DFT results

We ran DFT (PBEsol) on intermetallic LaTi2Al20 (space group Fd-3m) and found that its net magnetic moment μ is 0.00 μB per atom.
We ran PBE+D3 on KZn4B3O9 (space group P2/c) and found that its formation enthalpy is -1.95 eV per atom.
We ran r2SCAN meta-GGA on cubic europium(II) titanate and found that its B_0 is 195 GPa. Experimentally, EuTiO3 (Pm-3m) has a bulk modulus of 180.9 GPa (cubic perovskite, powder, 300 K, high-pressure x-ray diffraction).
We ran r2SCANh on hexagonal GaPtMn and found that its volume per atom is 15.3 Å3/atom. In experiments on GaPtMn (P63/mmc), the volume is 15.08 Å³/atom (diffraction).
We ran revPBE+D3 on dysprosium monoarsenide (DyAs) (space group Fm-3m) and found that its formation enthalpy is -1.59 eV per atom. In the lab, it shows a formation enthalpy of -78.1 kcal/mol, or -1.69 eV/atom (NaCl structure).
We ran BLYP on rhombohedral divanadium trioxide and found that its orientation-averaged shear modulus G is 93.7 GPa, its tensile modulus (isotropic) is 242 GPa, its Poisson coefficient ν in the isotropic approximation is 0.292, its C11 is 291 GPa, its C12 is 123 GPa and its C13 is 151 GPa. Measurements on V2O3 (R-3c) find a shear modulus of 80.18 GPa (α-Al2O3 type (trigonal), single crystal, 273 K, Hill average, ultrasonic pulse), a Poisson's ratio of 0.294 (α-Al2O3 type (trigonal), single crystal, 298 K, Hill average, ultrasonic pulse), a C11 of 216 GPa (trigonal, single crystal, 293 K, ultrasonic), a C12 of 71.5 GPa (high-temperature metallic phase, 298 K) and a C13 of 148 GPa (trigonal, single crystal, 293 K, ultrasonic).
When boron nitride (BN) (space group F-43m) is calculated with optB86b-vdW, the C33 is 780 GPa, the C44 is 446 GPa and the C66 is 446 GPa. Experiment gives it a C44 of 480 GPa (cubic).
When stannite-type copper cadmium tin selenide is calculated with DFT-LDA, the formation enthalpy is -0.33 eV per atom.
We ran revPBE+D3 on Pt2B (platinum boride) (space group P63/mmc) and found that its net magnetic moment μ is 0.00 μB per atom.
We ran vdW-DF-cx on perovskite YFO and found that its volume per atom is 11.1 Å3/atom. In experiments on it, the volume is 11.19 Å³/atom (diffraction).
When InTi2C MAX phase is calculated with rVV10 (remark: without LO-TO splitting), the highest optical phonon frequency at Γ is 610 cm^-1.
We ran evGW0 on tetragonal TlInSe2 (space group I4/mcm) (on the r2SCAN+rVV10 structure) and found that its theoretical min. direct gap is 1.63 eV. In the lab, it shows a smallest direct gap of 1.36 eV (TlSe type, single crystal, forbidden direct transition fit, optical absorption).
We ran r2SCAN+rVV10 on bismuth tetrathiophosphate (BiPS4) (space group Ibca) and found that its cohesive energy E_coh is 3.45 eV per atom.
We ran LC-ωPBE on stolzite (lead tungsten oxide) (at the r²SCAN equilibrium geometry) and found that its theoretical min. direct gap is 9.57 eV. In experiments on PbWO4 (I41/a), the optical gap is 4.2 eV (room-temperature reflectance maximum).
We ran HSE06 hybrid DFT on zinc-blende indium monophosphide and found that its orientation-averaged shear modulus G is 35.8 GPa, its tensile modulus (isotropic) is 91.6 GPa, its Poisson coefficient ν in the isotropic approximation is 0.280, its C11 is 101 GPa, its C12 is 53.8 GPa and its C13 is 53.8 GPa. Measurements on it find a shear modulus of 34.3 GPa (isotropic average of measured elastic constants), a Young's modulus of 89 GPa, a Poisson's ratio of 0.369 (zincblende, 300 K, stress and strain within {111} plane; derived from measured elastic constants, ultrasonic wave velocity), a C11 of 102.2 GPa (single crystal, 298 K) and a C12 of 57.3 GPa (zinc-blende, single crystal, 298 K, average of three measurements, ultrasound velocity).
When Cu3CdTi4O12 (copper cadmium titanium oxide) (space group Im-3) is calculated with r2SCAN0, the formation enthalpy is -2.46 eV per atom.
When intermetallic ScAu2 (space group I4/mmm) is calculated with PBE+D3, the formation enthalpy is -0.85 eV per atom. Experimentally, ScAu2 (I4/mmm) has a formation enthalpy of -250.2 kJ/mol (high-temperature direct synthesis calorimetry).
When 1T-titanium(IV) selenide (space group P-3m1) is calculated with optB88-vdW, the volume per atom is 22.1 Å3/atom. As measured, it has a volume of 21.80 Å³/atom (diffraction).
We ran r2SCAN+rVV10 on intermetallic MnNi (space group P4/mmm) and found that its net magnetic moment μ is 2.40 μB per atom.
We ran vdW-DF3-opt2 on spinel CoCr2O4 (space group Fd-3m) and found that its net magnetic moment μ is 0.00 μB per atom. As measured, CoCr2O4 (Fd-3m) has a saturation moment per atom of 0.0257 μB (spinel).
We ran vdW-DF2 on BeI2 (space group I41/acd) and found that its formation enthalpy is -0.58 eV per atom. Experiment gives BeI2 (phase not stated) a formation enthalpy of -188.7 kJ/mol (298 K).
When dimorphite (tetraarsenic trisulfide) is calculated with r2SCAN meta-GGA, the cell parameter a is 9.406 Å, the lattice parameter b is 8.264 Å and the c lattice constant is 10.514 Å. Experiment gives As4S3 (Pnma) a = 11.21, b = 9.9, c = 6.58 Å (diffraction, on the paper's own axes).
We ran HSE06 hybrid DFT on gamma-silver monoiodide and found that its formation enthalpy is -0.42 eV per atom. As measured, it has a formation enthalpy of -14.91 kcal/mol, or -0.3233 eV/atom (zinc blende (γ)).
We ran BEEF-vdW on cobaltosic oxide (Co3O4) (space group Fd-3m) (remark: in its own antiferromagnetic order) and found that its net magnetic moment μ is 0.00 μB per atom.
When C14 Mn2Ti is calculated with HSE06+D3, the local spin moment on Ti is 0.95 Bohr magnetons and the local spin moment on Mn is 3.83 Bohr magnetons.
When L21 AlZrPd2 is calculated with HSEsol, the cell parameter a is 6.370 Å. As measured, it has a = 6.394 Å (polycrystal, powder X-ray diffraction).
We ran optB86b-vdW on palladium cobalt oxide delafossite and found that its C33 is 546 GPa, its C44 is 57.8 GPa and its C66 is 98.3 GPa.
We ran B3LYP on intermetallic YbIn3 (space group Pm-3m) and found that its cell parameter a is 4.799 Å. In the lab, it shows a = 4.611 Å (diffraction).
We ran vdW-DF2 on cobalt gallate (CoGa2O4) (space group Imma) and found that its local spin moment on Co is 2.45 Bohr magnetons.
We ran optB86b-vdW on B1 strontium monoselenide and found that its volume per atom is 30.4 Å3/atom. In the lab, it shows a volume of 30.23 Å³/atom (diffraction).
We ran PBE+D3 on wurtzite-derived beryllium silicon nitride and found that its theoretical electronic band gap is 5.12 eV.
When Fe3Al2Si4 (iron aluminum silicide) (space group Cmcm) is calculated with r2SCAN0, the net magnetic moment μ is 0.07 μB per atom.